Calculated properties

Calculations on MoTi3Si3Ge in Pm with PBEsol yield a length of lattice vector a of 4.446 Å, a lattice parameter b of 3.493 Å, a lattice parameter c of 7.528 Å, a volumetric mass density of 5.632 g/cm3, an average nearest-neighbour interatomic distance of 2.549 Å and an angle β between the conventional lattice vectors a and c of 91.15 degrees.
Calculations on AlGaP2 in P-4m2 with PBE yield a length of lattice vector a of 3.896 Å, a lattice parameter c of 5.502 Å, a volumetric mass density of 3.155 g/cm3 and an average nearest-neighbour interatomic distance of 2.382 Å.
Calculations on Mn6GaBi in P-6m2 (+0.8% uniaxial strain along [0001]) with PBE yield a length of lattice vector a of 5.406 Å, a lattice parameter c of 4.309 Å, a volumetric mass density of 9.262 g/cm3, an average nearest-neighbour interatomic distance of 2.539 Å, a shortest Mn nearest-neighbour distance of 2.379 Å and a longest center-to-vertex distance in the Mn coordination polyhedron of 3.027 Å.
With rVV10, we obtain for Mn2AsBr in P3m1 (at 2 GPa) a length of lattice vector a of 3.890 Å, a lattice parameter c of 6.640 Å, a volumetric mass density of 5.052 g/cm3, an average nearest-neighbour interatomic distance of 2.476 Å, a shortest Mn nearest-neighbour distance of 2.420 Å and a longest center-to-vertex distance in the Mn coordination polyhedron of 2.754 Å.
Calculations on NiTeO4 in P21/c with PBE+U yield a length of lattice vector a of 5.621 Å, a lattice parameter b of 4.720 Å, a lattice parameter c of 5.644 Å and an angle β between the conventional lattice vectors a and c of 113.6 degrees. Experimentally, NiTeO4 (P21/c) has a = 5.547 Å (powder X-ray diffraction, on the paper's own axes).
With PBEsol, we obtain for Pt6Si2Ge in P-6 a length of lattice vector a of 6.549 Å, a lattice parameter c of 3.544 Å, a volumetric mass density of 16.39 g/cm3, an average nearest-neighbour interatomic distance of 2.459 Å, a shortest Ge nearest-neighbour distance of 2.420 Å and a longest center-to-vertex distance in the Ge coordination polyhedron of 2.420 Å.
Calculations on SnMgO2 in P4mm with PBE+D3(BJ) yield a length of lattice vector a of 3.854 Å, a lattice parameter c of 4.590 Å, a volumetric mass density of 4.262 g/cm3 and an average nearest-neighbour interatomic distance of 2.054 Å.